DFT results

N12 run on MgSc2SnN4 (space group I-42m) finished: computed smallest direct gap = 2.543 eV
HSE run on ordered AlP0.75As0.25 (space group Amm2, No. 38), fixed Ga4P3As cell finished: computed smallest direct gap = 2.134 eV
DSH run on K2NbSbO6 (space group Fm-3m, No. 225) finished: computed smallest direct gap = 5.083 eV
r2SCAN+SOC run on Ba3Lu4O9 (space group R3), -2.4% biaxial strain in the (10-10) plane finished: computed smallest direct gap = 3.823 eV; vs expt.: unstrained Ba3Lu4O9 (R3): band gap = 5.64 eV (powder, diffuse reflectance)
PBE0-1/3 run on monoclinic hafnium oxide finished: computed smallest direct gap = 7.257 eV; vs expt.: smallest direct gap = 5.61 eV (monoclinic, powder, 300 K, diffuse reflectance)
GGA-PBEsol run on La4Lu2O9 (space group P-3m1, No. 164) finished: computed smallest direct gap = 3.831 eV
DSH run on Mg2AsSbO6 (space group R-3, No. 148) finished: computed smallest direct gap = 3.877 eV
HSE run on CsK2Au3Bi2 (space group R-3m, No. 166) finished: computed smallest direct gap = 1.432 eV